| Formula | Symmetry | Case | Functional | Remark | Result | experiment |
|---|---|---|---|---|---|---|
| rhombohedral TaMo | R-3m, No. 166 | at 6 gigapascals | DFT-PBEsol | - | DOS within ~0.2 eV of EF 0.885 states/eV per atom; avg. Fermi velocity vF 6.006 10⁵ m/s | - |
| triclinic V7ZnO12 | P-1, No. 2 | - | PBE+U | - | highest spin moment of any atom 1.890 Bohr magnetons | - |
| tetragonal ordered Rb0.5Na0.5PbCl3 | P4/mmm, No. 123 | - | r2SCAN+rVV10 | doubtful: it includes the strain energy of another functional's geometry | heat of formation -1.6 eV atom⁻¹ | - |
| SrRuO3 | Imma | - | HSEsol | - | highest spin moment of any atom 1.168 Bohr magnetons | SrRuO3 (perovskite, Pnma): ordered moment = 1.4 μB (for Ru, neutron diffraction) |
| 21R-carborundum | - | - | non-SCC DFTB (tight binding) | - | volume 11 Å³/atom | SiC (P3m1): volume = 10.35 Å³/atom (diffraction) |
| tetragonal tungsten trisulphide | P4/ncc, No. 130 | - | DFT-PBEsol | - | ρ 4.850 g cm⁻³; average distance from each atom to its closest neighbor 2.195 angstrom; a 5.792 angstrom; lattice parameter c 11.43 angstrom; minimum W–neighbor distance d_min 2.113 angstrom | - |
| tetragonal La2AlRuO6 | P4/mmm, No. 123 | at 6 gigapascals | DFT (LDA) | - | change in cell volume -2.458 % | - |
| cubic NaSn3 | Pm-3m, No. 221 | - | AM05 | - | bulk modulus K 39 GPa | - |